{"compound": "RuPt", "space_group": "#166", "system": "under biaxial strain of +1% in the (0001) plane, other dimensions fixed", "method": "GGA-PBEsol", "remark": "without LO-TO splitting", "highest Γ-point phonon frequency [cm^-1]": 210}
{"compound": "zinc-blende aluminium antimonide", "system": "(001)-plane biaxial strain: +2%", "method": "r²SCAN", "remark": "without LO-TO splitting", "highest Γ-point phonon frequency [cm^-1]": 308, "measured": "unstrained AlSb (F-43m): highest zone-centre phonon = 319 cm⁻¹ (infrared reststrahlen reflectivity)"}